Simulation summary

| formula | symmetry | case | theory | result | lab value |
|---|---|---|---|---|---|
| bismuth sodium titanate (NaBiTi₂O₆) | No. 146 | - | an optimally tuned hybrid (PBE-based, with a spin-orbit correction) | theoretical lowest direct band gap minus fundamental band gap from the optimally tuned hybrid 0.08 eV | - |
| Ca2TiSi3O10 | P-1 | - | DFT (r2SCAN) | high-frequency dielectric constant ε_∞ 3.54; lowest zone-center optical phonon frequency 108 cm-1; ω_max(Γ) with LO–TO splitting 1042 cm-1; average frequency ω_avg of the polar lattice vibrations 262 cm-1 | - |
| RbTaOCl₄ | No. 5 | - | hybrid DFT (HSE06) | theoretical band gap 4.23 eV | - |
| Sr₃Ga₃Si₂AsO₁₄ | No. 150 | - | DFT (PBEsol) | k²_max (thickness-shear mode) 4.9 %; maximum effective transverse piezoelectric coefficient e31,f 0.70 C m⁻²; maximum piezoelectric energy-harvesting FOM (e31,f)²/(ε_0ε_r) 4.8 GPa | - |
| NaSnI₃ | No. 8 | - | r²SCAN+rVV10 | net magnetic moment μ 0.00 Bohr magnetons per atom | - |
| AgCNO | No. 63 | - | hybrid DFT (HSE06) | theoretical band gap 3.20 eV | optical gap = 4.0 eV (optical) |
| Ba₂Mg₃Cd | No. 166 | - | r²SCAN+rVV10 | average volume per atom 32.4 Å³/atom | - |
| indium(I) iodide (InI) | No. 194 | carriers: electrons | HSE06 with spin-orbit coupling where it matters | effective mass of electrons 0.26 m_e | - |